DFT results

[HSE06] BaTl₂ (space group #74) (remark: without LO-TO splitting): maximum zone-center phonon frequency (no LO-TO splitting) = 101 cm⁻¹
[r2SCAN+D3(BJ)-ATM] orthorhombic LaYO3 (space group Pnma), at 3 GPa (remark: without LO-TO splitting): maximum zone-center phonon frequency (no LO-TO splitting) = 629 cm⁻¹
[HSE06] CeSnO₄ (space group #123) (remark: without LO-TO splitting): maximum zone-center phonon frequency (no LO-TO splitting) = 644 cm⁻¹
[PBEsol] Ga₃AlN₂P₂ (space group #156) (remark: without LO-TO splitting): maximum zone-center phonon frequency (no LO-TO splitting) = 666 cm⁻¹
[PBEsol] MgZnRb2F6 (space group Fm-3m) (remark: without LO-TO splitting): maximum zone-center phonon frequency (no LO-TO splitting) = 474 cm⁻¹
[LDA] zincblende BN (remark: without LO-TO splitting): maximum zone-center phonon frequency (no LO-TO splitting) = 1077 cm⁻¹; vs measured: highest zone-centre phonon = 1056 cm⁻¹ (zinc blende (cubic), Raman scattering)
[PBEsol] CaMg₂Au₂ (space group #139) (remark: without LO-TO splitting): maximum zone-center phonon frequency (no LO-TO splitting) = 303 cm⁻¹
[r2SCAN] W₃Ti (space group #123) (remark: without LO-TO splitting): maximum zone-center phonon frequency (no LO-TO splitting) = 305 cm⁻¹
[PBEsol] Fr₂Tl₂I₃Br (space group #6), +1% axial strain in the [001] direction (remark: without LO-TO splitting): maximum zone-center phonon frequency (no LO-TO splitting) = 74 cm⁻¹
[PET-OMat-S (machine-learned potential)] Pb₂CdSSe₂ (space group #164) (remark: without LO-TO splitting): maximum zone-center phonon frequency (no LO-TO splitting) = 199 cm⁻¹
[HSE06] W₂RhAl (space group #139) (remark: without LO-TO splitting): maximum zone-center phonon frequency (no LO-TO splitting) = 338 cm⁻¹
[r2SCAN] Cd₃Zn₂STe₄ (space group #8), (010) in-plane biaxial strain of -3.6%, no out-of-plane cell relaxation (remark: without LO-TO splitting): maximum zone-center phonon frequency (no LO-TO splitting) = 316 cm⁻¹
[SOGGA] Ca2IrCuC (space group P4/mmm) (remark: without LO-TO splitting): maximum zone-center phonon frequency (no LO-TO splitting) = 873 cm⁻¹
[r2SCAN] In₂Al₃GaAs₄P₂ (space group #8), at 1 GPa (remark: without LO-TO splitting): maximum zone-center phonon frequency (no LO-TO splitting) = 391 cm⁻¹
[r2SCAN] Pd₄ZnCuAl₂ (space group #65) (remark: without LO-TO splitting): maximum zone-center phonon frequency (no LO-TO splitting) = 292 cm⁻¹
[PBEsol] ordered Sn₀.₂₅Si₀.₇₅ (space group #44), +1.6% axial strain in the [001] direction (remark: without LO-TO splitting): maximum zone-center phonon frequency (no LO-TO splitting) = 458 cm⁻¹
[LDA] Ba2Zn2Al (space group Immm) (remark: without LO-TO splitting): maximum zone-center phonon frequency (no LO-TO splitting) = 314 cm⁻¹
[PBEsol] K₂BaMgP₂ (space group #115) (remark: without LO-TO splitting): maximum zone-center phonon frequency (no LO-TO splitting) = 261 cm⁻¹
[PBEsol] Li₂TlGaS₄ (space group #82) (remark: without LO-TO splitting): maximum zone-center phonon frequency (no LO-TO splitting) = 399 cm⁻¹
[PBEsol] LuPd₂Ag (space group #123), same cell size and shape as ScPd₂Ag (remark: without LO-TO splitting): maximum zone-center phonon frequency (no LO-TO splitting) = 207 cm⁻¹
[r2SCAN+D3(BJ)] Hf₂NbSe₂Te₄ (space group #156), +0.5% axial strain in the [112̄0] direction (remark: without LO-TO splitting): maximum zone-center phonon frequency (no LO-TO splitting) = 250 cm⁻¹
[PBEsol] SrTiPt₂Ga (space group #119), -1% isotropic strain within the (001) plane (remark: without LO-TO splitting): maximum zone-center phonon frequency (no LO-TO splitting) = 251 cm⁻¹
[PBEsol] YHOSe (space group #11), -4.5% isotropic strain within the (001) plane (remark: without LO-TO splitting): maximum zone-center phonon frequency (no LO-TO splitting) = 3454 cm⁻¹
[PBEsol] Cu₅S₂SeTe₂ (space group #160) (remark: without LO-TO splitting): maximum zone-center phonon frequency (no LO-TO splitting) = 348 cm⁻¹
[HSE06] Ca₄TeSI₂ (space group #10) (remark: without LO-TO splitting): maximum zone-center phonon frequency (no LO-TO splitting) = 262 cm⁻¹
[PBEsol] BAl₂P₂Sb (space group #156) (remark: without LO-TO splitting): maximum zone-center phonon frequency (no LO-TO splitting) = 672 cm⁻¹
[rVV10] SrRu2O6 (space group P-31m), +1.6% biaxial strain in the (10-10) plane (remark: without LO-TO splitting): maximum zone-center phonon frequency (no LO-TO splitting) = 624 cm⁻¹; vs measured: unstrained SrRu2O6 (layered hexagonal, Ru honeycomb, P-31m): highest zone-centre phonon = 632.5 cm⁻¹ (powder, 300 K, polarized Raman)
[PBEsol] V₂Pd (space group #129) (remark: without LO-TO splitting): maximum zone-center phonon frequency (no LO-TO splitting) = 331 cm⁻¹
[PET-OMAD-S (machine-learned potential)] AlB2-type NbB₂ (space group #191), +1.6% isotropic strain within the (101̄0) plane (remark: without LO-TO splitting): maximum zone-center phonon frequency (no LO-TO splitting) = 774 cm⁻¹
[PBEsol] Ba₃Lu₂O₇ (space group #139), at 6 GPa (remark: without LO-TO splitting): maximum zone-center phonon frequency (no LO-TO splitting) = 595 cm⁻¹
[r2SCAN] Y₂CuSn (space group #123), same cell size and shape as Y₂AgSn (remark: without LO-TO splitting): maximum zone-center phonon frequency (no LO-TO splitting) = 181 cm⁻¹
[PBEsol] LaScAsTe (space group R3m) (remark: without LO-TO splitting): maximum zone-center phonon frequency (no LO-TO splitting) = 234 cm⁻¹